Simulation summary

compound  space group  system  functional  remark  result  experimental value
ordered HfS0.4Se1.2Te0.4  P3m1  biaxially strained by +2.4% in the (0001) plane  r2SCAN+D3(BJ)  doubtful: the gap is so narrow that the bands may be crossed or inverted  computed minimum direct band gap 0.593 eV  -
PdCd  Pm-3m  -  HSE06  -  V/N 17 Å³/atom  PdCd (P4/mmm): volume 16.64 Å³/atom (diffraction)
Hf4Se3S  C2  -  PET-OMat-S (machine-learned potential)  -  lowest optical-branch frequency at the BZ center (negative for an imaginary mode) 93.81 cm^-1  -
Cs2MoI6  P-3m1  on the lattice of Cs2UI6  PBEsol+SOC  -  electronic DOS in a window of about ±0.2 eV centered on the Fermi energy 0.577 states/eV per atom; maximum local spin moment 1.706 μ_B; maximum absolute local orbital moment 0.094 μ_B  -
ordered Ta0.3Nb0.7  C2/m  +1% equibiaxial strain in (010), other strain components zero  PET-MAD-S 1.6 (machine-learned potential)  -  E_strain 2.740 meV per atom; mean biaxial stress (tension positive) 2.370 GPa  -
CuSnO2 (copper tin oxide)  C2/m  biaxially strained by -1.5% in the (010) plane  r2SCAN+D3(BJ)  -  lattice constant a 10.55 angstrom; b 5.238 angstrom; unit cell dimension c 5.422 angstrom; D_calc 5.538 g cm⁻³; average nearest-neighbor distance 1.998 angstrom; shortest O–neighbor distance in the first coordination shell 1.929 angstrom  -
Mg-Zn-Al compound Mg2ZnAl  Amm2  -  SOGGA  -  lowest optical-branch frequency at the BZ center (negative for an imaginary mode) 99.14 cm^-1  -
CsGeO6Cl  P312  +1.6% uniaxial strain along [11-20], other dimensions held  HSE06  -  average nearest-neighbor distance 1.842 angstrom; shortest Cs–neighbor distance in the first coordination shell 3.021 angstrom; distance from Cs to its farthest first-shell neighbor 3.041 angstrom  -
Cd3BeS2Te2  Pm  +1.5% biaxial strain in the (001) plane  HSE06  -  conduction-band effective mass 0.17 m0  -
r-TiAl2  -  +3% equibiaxial strain in (001), other strain components zero  vdW-DF2  -  electronic DOS in a window of about ±0.4 eV centered on the Fermi energy 0.491 states/eV per atom  -
Mg2LuSbO6  C2/m  -  AM05  doubtful: it includes the strain energy of another functional's geometry  enthalpy of formation -2.4 eV per atom  -
Li-Cu compound Li4Cu5  I4/mmm  -  SG4  -  electronic DOS in a window of about ±0.2 eV centered on the Fermi energy 0.293 states/eV per atom  -
CaNiSi2 (calcium nickel silicide)  R-3m  -  SCAN  doubtful: it includes the strain energy of another functional's geometry  enthalpy of formation -0.6 eV per atom  -
KTlI2  R-3m  at 4 GPa  r2SCAN  -  orientationally averaged effective hole mass (harmonic average) 0.661 m0  -
AgBr3 (silver bromide)  R-3m  -  r2SCAN  -  computed minimum direct band gap 0.452 eV  -
LuCoGe3 (lutetium cobalt germanide)  I4mm  -  optB86b-vdW+U+SOC  -  electronic DOS in a window of about ±0.2 eV centered on the Fermi energy 0.290 states/eV per atom  -
SiO2  Cc  -  r2SCAN  -  V/N 15 Å³/atom  volume 14.74 Å³/atom (diffraction)
C8H10N2O3  Cc  at 2 GPa  r2SCAN+D3(BJ)  -  distance from N to its farthest first-shell neighbor 1.355 angstrom; volume strain εV -11.33 %  -
Hf-Os-In compound Hf2OsIn  P4/mmm  lattice fixed to that of Hf2FeIn  PET-OMat-S (machine-learned potential)  -  c44 51.39 GPa; Hill-averaged Poisson ratio 0.350; polycrystalline P-wave velocity 3.915 km s⁻¹; polycrystalline transverse sound velocity 1.882 km s⁻¹; elastic-constant Debye temperature TD 236.8 K  -
TaCr3S8  R-3m  spins parallel  LDA  -  magnetic moment per atom 0.5 μB/atom  -
Sc4Co2NiZn  R-3m  -  MACE-MPA-0 (machine-learned potential)  -  V/N 16 Å³/atom  -
Mg2In2S3Te2  P-3m1  -  rSCAN  -  computed minimum direct band gap 2.015 eV  -
Mo-Al compound Mo3Al  Fm-3m  lattice fixed to that of Fe3Al  optB88-vdW  -  computed E_gap 0.0 eV  unstrained Mo3Al (Pm-3n): band gap 0 eV (a metal, no gap)
LiAlSiGeO6  P2  -  r2SCAN  -  conduction-band effective mass 0.52 m0  -